First-principles data

gahnite (Al₂O₄Zn) by revTPSS => bulk modulus 200 GPa; vs expt.: bulk modulus = 201.7 GPa (normal spinel, high-pressure powder X-ray diffraction)